First-principles data

Q: What does r2SCAN give for the (221̄) face of LaBiO₄ (#15)?
A: The E_surf is 0.82 J/m^2.

Q: What does HSE06 give for rhombohedral GeSe (R3m)?
A: The calculated band-gap energy is 0.62 eV.
In the lab, GeSe (orthorhombic, Pnma) shows a band gap of 1.16 eV.

Q: What does phonons at Γ and the response to a field (r2SCAN) give for ordered Cd₀.₅Zn₀.₅Sb₂ (#76) (temperature: 600, bands: hse06, carriers: electrons, doping: 19)?
A: The relative permittivity εr (static, AMSET input) is 13.8 and the effective polar phonon energy is 15 meV.

Task: estimate the r2SCAN+rVV10 result for Cs₂CdSiSe₄ (#29).
Answer: magnetic moment per atom 0.00 Bohr magnetons per atom

Q: What does HSE06 give for Rb2As3 (Fddd)?
A: The average volume per atom is 36.5 Å3/atom.

Q: What does r2SCAN give for Ga₂AlP₃ (#156)?
A: The calculated direct band gap is 2.37 eV.

Task: estimate the r2SCAN+rVV10 result for osarsite (OsAsS) (temperature: 300).
Answer: lattice thermal conductivity along the most conductive direction at 300 K (BTE, r2SCAN) 44.89 W/mK, directionally averaged lattice thermal conductivity κl at 300 K for a monoisotopic composition (Peierls–Boltzmann equation, r2SCAN) 40.33 W/mK, τ_4ph⁻¹/τ_tot⁻¹ for heat-carrying modes (r2SCAN-BTE, T = 300 K) 1.4 %, phonon mean free path at which the normalized cumulative κL reaches 0.5 (BTE with r2SCAN, T = 300 K) 151.4 nm, κ_lat along the a axis at 300 K from the phonon Boltzmann equation in r2SCAN 38.70 W/mK and b-axis lattice thermal conductivity at 300 K from the Boltzmann transport equation with r2SCAN 35.97 W/mK

Q: What does r2SCANh give for aluminium perrhenate (#146)?
A: The enthalpy of formation is -1.90 eV per atom.

Task: estimate the r2SCAN result for LaBeSi (#194).
Answer: shear modulus 70 GPa and Young's modulus 164 GPa

Q: What does r2SCAN, for the best-conducting or the mean polarisation give for Ca₈MnGe (#129) (wavelength: 555, thickness: 10) (remark: above a zero of ε1 at 0.15 eV that is too damped to count)?
A: The energy ħω_pl of the lowest plasma resonance (highest-conductivity or mean polarisation) is 9.65 eV.

Q: What does PBEsol give for HfTiNbTc (#216)?
A: The average volume per atom is 16.7 Å3/atom.

Q: What does PBEsol give for NbAl₂ (#139)?
A: The crystallographic density Dx is 5.04 g/cm³, the energy relative to competing phases is 280 meV per atom and the total density of states (TDOS) at EF is 0.70 per eV per atom.

Task: estimate the r2SCAN+rVV10 result for the (110) surface of zinc-blende GaP (F-43m).
Answer: E_surf 1.06 J/m^2
Experiment gives it a surface energy of 1.9 J/m² (zinc-blende, (110) face).

Task: estimate the r2SCAN result for FeSbTe (P21/c).
Answer: average volume per atom 21.4 Å3/atom

Task: estimate the r2SCAN result for the (101̄3) face of CaBeSi (#194).
Answer: E_surf 1.24 J/m^2

Task: estimate the r2SCAN result for the (100) face of Rh₂Sb (#225).
Answer: E_surf 1.59 J/m^2

Q: What does r2SCAN give for Fe₂Ga (#164)?
A: The maximum local moment m_max is 2.62 μ_B, the magnetic polarization J is 1.57 T, the absolute value of the spin polarization at EF is 21 % and the energy by which FM order is favored over the best competing order is 116 meV per magnetic atom.

Task: estimate the HSEsol result for La3Cu3Bi4 (I-43d).
Answer: average volume per atom 24.7 Å3/atom

Task: estimate the r2SCAN+U result for PbCu₂WO₆ (#63).
Answer: magnetic moment per atom 0.00 Bohr magnetons per atom

Task: estimate the PBEsol result for Re₂OsB₆ (#194).
Answer: electrical resistivity at 300 K 7.7 μΩ·cm

Q: What does HSE06 give for pyrochlore cadmium niobate?
A: The calculated direct band gap is 4.01 eV.

Task: estimate the strained cells' levels (r2SCAN, without spin-orbit coupling) result for Cu5Sc3Se7 (P3) (temperature: 300, bands: hse06, carriers: electrons, doping: 19).
Answer: CBM deformation potential E_def 1.0 eV

Q: What does r2SCAN give for MgTiO3 (R-3c)?
A: The bulk modulus B0 is 208 GPa.
Experiment gives MgTiO3 (R-3) a bulk modulus of 161 GPa (single crystal, high-pressure single-crystal X-ray diffraction).

Q: What does HSE06 give for Mg12SeS22 (P3)?
A: The enthalpy of formation is -1.04 eV per atom.

Task: estimate the r2SCAN+U result for Ni₁₁O₁₂ (#12).
Answer: shear modulus 96 GPa and Young's modulus 248 GPa

Task: estimate the HSEsol result for half-Heusler FeZrTe.
Answer: average volume per atom 17.6 Å3/atom

Q: What does r2SCAN+U give for Ca4CrIrV2O12 (P-1) (remark: without LO-TO splitting)?
A: The ω_max(Γ) is 760 1/cm.

Task: estimate the r2SCAN result for CsCuPTe₂Se (#14).
Answer: shear modulus 7 GPa and Young's modulus 18 GPa

Q: What does r2SCAN give for CuGeAsSe (#160)?
A: The enthalpy of formation is -0.19 eV per atom.

Q: What does r2SCAN+rVV10 give for Na₂ScIn₃Te₆ (#166)?
A: The bulk modulus B0 is 39 GPa.

Task: estimate the r2SCAN result for Fe₈NiPd₃ (#123).
Answer: magnetic moment per atom 2.10 Bohr magnetons per atom

Task: estimate the r2SCAN+rVV10 result for the (110) face of TlSe-type In₀.₅Ga₀.₅Se.
Answer: E_surf 0.26 J/m^2